Benchmark for C6H6S5 (P21/c)

### Volume
| source | value | notes |
|---|---|---|
| r2SCAN+rVV10 | 12.93 Å³/atom | calculated |
| expt. | 13.61 Å³/atom | 293 K, diffraction |